First-principles data

hexagonal BaHSBr (space group P6<sub>3</sub>mc), at the lattice parameters of BaHSI | DD-r2SCANH | theoretical smallest direct gap 6.554 eV
monoclinic Hg<sub>3</sub>MgTeSe<sub>3</sub> (space group Cm) | PET-OMat-S (machine-learned potential) (remark: without LO-TO splitting) | highest zone-center phonon 261 cm-1
cubic Laves phase Mg<sub>2</sub>La | SevenNet-0 (machine-learned potential) | volume 28 Å³/atom [experiment: volume 28.14 Å³/atom (diffraction)]
LuVSe4 (space group I41/a) | HSE06 hybrid DFT | density 6.168 g/cm³ | mean distance to the nearest neighbour 2.380 Å | lattice constant a 6.332 Å | lattice constant c 14.55 Å | mean distance from Lu to its 8 nearest neighbours 2.956 Å
monoclinic GaAl<sub>3</sub>In<sub>2</sub>As<sub>4</sub>P<sub>2</sub> (space group Cm), pressurized to 4 GPa | DD-RSH-CAM | theoretical smallest direct gap 1.598 eV
Ag3SiF7 (space group Cm), +4.5% biaxial strain in the (100) plane | DFT (PBEsol) (remark: doubtful: a label or description may not fit the structure that was computed) | volume 14 Å³/atom
monoclinic NbSe<sub>2</sub>Cl<sub>2</sub> (space group C2/m) | optB88-vdW (remark: without LO-TO splitting) | highest zone-center phonon 334 cm-1
hexagonal BiTi<sub>3</sub> (space group P6<sub>3</sub>/mmc) | r2SCAN meta-GGA | density 7.905 g/cm³ | mean distance to the nearest neighbour 2.878 Å | lattice constant a 5.950 Å | lattice constant c 4.831 Å | mean distance from Bi to its 12 nearest neighbours 2.992 Å